Computed values

Mn5ZnGa2 [I4/mmm] / r²SCAN / volume per atom 14 Å^3/atom
PdCs5O2Se [P4/mmm] / r²SCAN+rVV10 / volume per atom 36 Å^3/atom
NaSbPo2 [C2/c] / r²SCAN+rVV10 / volume per atom 34 Å^3/atom
MnCr6V5 [Cmmm] / r²SCAN / volume per atom 13 Å^3/atom
K3NdSm2S6 [C2/m] / r²SCAN+rVV10 / volume per atom 27 Å^3/atom
NiFe3Si4 [R3] / r²SCAN / volume per atom 11 Å^3/atom
SnInIrCa [Amm2] / r²SCAN / volume per atom 22 Å^3/atom
PuPbTlBr6 [P-31c] / r²SCAN+U / volume per atom 40 Å^3/atom
Hf6Si2B [P-62m] / r²SCAN / volume per atom 18 Å^3/atom
Zn7AgY2 [P-4m2] / r²SCAN / volume per atom 18 Å^3/atom
Li4ErTm3Te8 [R-3m] / r²SCAN+rVV10 / volume per atom 28 Å^3/atom
Cu3Tl4F10 [I4/mmm] / r²SCAN+U / volume per atom 15 Å^3/atom
CuAg2BrCl3 [R-3m] / r²SCAN / volume per atom 23 Å^3/atom
Pt3MgBa2Ge4 [P-4m2] / r²SCAN / volume per atom 22 Å^3/atom
RbLi6NpO6 [R-3m] / r²SCAN+U / volume per atom 11 Å^3/atom
Na2InSn2Cl7 [Imm2] / r²SCAN+rVV10 / volume per atom 30 Å^3/atom
MgRh5Al4 [P4/mmm] / r²SCAN / volume per atom 13 Å^3/atom
HfZnCu2S4 [I-42m] / r²SCAN / volume per atom 20 Å^3/atom
Zn5Ag5Ca2 [Pmmm] / r²SCAN / volume per atom 19 Å^3/atom
C18H28F6O6Zn [P-1] / r²SCAN+rVV10 / volume per atom 9 Å^3/atom
HfCe2Rb2S6 [C2/m] / r²SCAN+rVV10 / volume per atom 30 Å^3/atom
NaCaMnO4 [Cmcm] / r²SCAN+U / volume per atom 14 Å^3/atom
RbZnH2Se2O6Cl [P2/c] / r²SCAN / volume per atom 16 Å^3/atom; vs measured: volume 15.89 Å³/atom (293 K, diffraction)
CoNiCa2Si4O12 [C2] / r²SCAN+U / volume per atom 11 Å^3/atom